Calculated properties

Ag1 O5 Sb1 Si1 (C2/c), (100) slab by r2SCAN meta-GGA => surface energy σ 0.98 J/m2
Na1 O24 Tc1 Y11 Zr3 (P1) by r2SCAN meta-GGA => G 58 GPa, E 152 GPa
As2 Cd2 S2 Sr3 (R-3m) by r2SCAN meta-GGA => high-frequency dielectric constant ε_∞ (r2SCAN) 7.04
LiNdTi2O6 (Pmc21) by r2SCAN meta-GGA (remark: 4f moments left out) => magnetic moment 0.00 μ_B/atom
Cu2V2O7 (copper pyrovanadate) (Cmcm) by r²SCAN+U+rVV10 => compression modulus 76 GPa [lab value: Cu2V2O7 (C2/c): bulk modulus 53.9 GPa (single crystal, single-crystal X-ray diffraction in helium)]
As1 Co4 Fe2 Si1 (P4/mmm) by r2SCAN meta-GGA => atomic volume 11.5 Å³ per atom
Mo2 S3 Se1 (P3m1), (0001) slab by band alignment in G0W0 (on r²SCAN's bands) (remark: from the mean of two unlike faces; about 0.4 eV less on a face of like energy) => ionisation potential of the most stable crystal face from one-shot GW 5.97 eV, depth of the G0W0 quasiparticle conduction band edge below the vacuum level 4.81 eV
Cd30 S11 Se21 Sn1 (Cm) by r²SCAN+rVV10 => compression modulus 51 GPa